First-principles data

According to DFT-PBE, Ge2SiN4 (space group P21/m) (+1.5% biaxial strain in the (001) plane) has a volume of 12.2 Å³/atom.

At the GFN1-xTB (tight binding) level, hcp Rh (space group P63/mmc) shows a volume of 14.4 Å³/atom. As measured, Rh (Fm-3m) has a volume of 13.75 Å³/atom (diffraction).

At the DFT-r2SCAN level, nickel monoaluminide (space group R-3m, no. 166) (C2/m before relaxation) shows a volume of 12.2 Å³/atom. Experiment gives NiAl (Pm-3m) a volume of 11.96 Å³/atom (diffraction).

According to DFT-PBEsol, thallium bismuth sulfide (space group R-3m, no. 166) (under uniaxial strain of -3.6% in the [11-20] direction) has a volume of 25.8 Å³/atom. In experiments on unstrained TlBiS2 (R-3m), the volume is 26.59 Å³/atom (295 K, diffraction).

At the DFT-PBE level, Zr3Ga2 (space group P4/mbm) shows a volume of 20.1 Å³/atom. In experiments on it, the volume is 19.94 Å³/atom (diffraction).

According to DFT-PBE, wurtzite CdS (space group P63mc) has a volume of 26.0 Å³/atom. Experiment gives it a volume of 25.12 Å³/atom (diffraction).

At the AM05 level, barium hexaboride (space group Pm-3m, no. 221) shows a volume of 10.9 Å³/atom. Measurements on it find a volume of 11.11 Å³/atom (diffraction).

At the MACE-MPA-0 (machine-learned potential) level, AuAsP2O7 (space group C2, no. 5) shows a volume of 13.7 Å³/atom.

According to DFT-PBE, IrCuAl2 (space group P4/mmm) (at 8 GPa) has a volume of 12.9 Å³/atom.

At the PET-OMat-S (machine-learned potential) level, In8As5Sb3 (space group Pm, no. 6) (biaxial ε_∥ = +3%, (100) plane) shows a volume of 33.5 Å³/atom.

According to MACE-MPA-0 (machine-learned potential), Ge3C (space group P3m1, no. 156) has a volume of 16.9 Å³/atom.

According to DFT-PBEsol, cubic SnHfO3 (under 6 GPa pressure) has a volume of 13.3 Å³/atom.

According to DFT-PBE, LaCu2 (space group P6/mmm, no. 191) (under 3 GPa pressure) has a volume of 20.1 Å³/atom. Experimentally, LaCu2 (P6/mmm) at ambient pressure has a volume of 20.81 Å³/atom (diffraction).

According to MACE-MPA-0 (machine-learned potential), Ge2ZrTiO6 (space group Pmm2, no. 25) (under 6 GPa pressure) has a volume of 13.1 Å³/atom.

According to vdW-DF-C09, BaSrZrTiO6 (space group Pmm2, no. 25) (under uniaxial strain of -1.5% in the [001] direction) has a volume of 13.3 Å³/atom.

According to MACE-MPA-0 (machine-learned potential), Fe2Co3Pd3 (space group Fmmm) has a volume of 13.2 Å³/atom.